Simulation summary

[r2SCAN+rVV10] Ba4In2Te2Se5 (P4/mbm): bulk modulus B = 34 GPa
[DFT-r2SCAN] Fe7Ni2 (Fmmm): bulk modulus B = 182 GPa
[r2SCAN+U] K2NaMnO4 (P2_1/m): bulk modulus B = 38 GPa
[r2SCAN+rVV10] BiInS3 (P21/m): bulk modulus B = 41 GPa
[r2SCAN+rVV10] LaGeBi (Cmcm): bulk modulus B = 64 GPa
[DFT-r2SCAN] CsNi4Sb2 (R-3m): bulk modulus B = 63 GPa
[DFT-PBEsol] Ti3ZnO (Pm-3m): bulk modulus B = 166 GPa
[DFT-r2SCAN] Hf2NiGa3 (Cm): bulk modulus B = 141 GPa
[r2SCAN+rVV10] Bi10Te3 (R-3m): bulk modulus B = 34 GPa
[DFT-r2SCAN] LiCaPb (P-6m2): bulk modulus B = 33 GPa
[r2SCAN+rVV10] InGa2As3 (Cc): bulk modulus B = 69 GPa
[r2SCAN+U] Li2FeW2O8 (P-1): bulk modulus B = 110 GPa
[r2SCAN+U] NaGdCu2F8 (I422): bulk modulus B = 71 GPa
[DFT-PBEsol] YNbSi (P4/nmm): bulk modulus B = 110 GPa
[DFT-r2SCAN] TiW3P4 (P-6m2): bulk modulus B = 223 GPa
[r2SCAN+rVV10] LuAl3C3 (Pbca): bulk modulus B = 175 GPa
[DFT-r2SCAN] CaSn5O11 (Cmcm): bulk modulus B = 157 GPa
[DFT-PBEsol] Ti2Nb2C3 (R-3m): bulk modulus B = 246 GPa
[DFT-r2SCAN] TiPt8 (I4/mmm): bulk modulus B = 266 GPa
[r2SCAN+rVV10] LiSb4Se7 (P-3m1): bulk modulus B = 37 GPa
[r2SCAN+rVV10] bismuthinite (Bi2S3) (Pnma): bulk modulus B = 36 GPa [observed: bulk modulus 38.9 GPa (powder, pressure-volume equation of state)]
[DFT-r2SCAN] CaPdIn4 (Cmcm): bulk modulus B = 61 GPa
[r2SCAN+rVV10] HgSn3SbAs (P2_1/m): bulk modulus B = 54 GPa
[DFT-r2SCAN] ScTi2Al5 (I4/mmm): bulk modulus B = 104 GPa
[r2SCAN+U] VO(SeO3) (P21/c): bulk modulus B = 61 GPa
[r2SCAN+U] Mg2NiNb2O8 (C2/c): bulk modulus B = 157 GPa
[DFT-r2SCAN] Gd3Sc2Ga3O12 (Ia-3d): bulk modulus B = 163 GPa
[r2SCAN+rVV10] Mg2ZnSe2S (Cmc21): bulk modulus B = 59 GPa
[DFT-r2SCAN] Ba3MgSi8 (R32): bulk modulus B = 57 GPa
[DFT-r2SCAN] Rb3MnH5 (I4/mcm): bulk modulus B = 15 GPa
[r2SCAN+U] orthorhombic CaVO3: bulk modulus B = 186 GPa
[DFT-PBEsol] A15 Mo3Ir: bulk modulus B = 306 GPa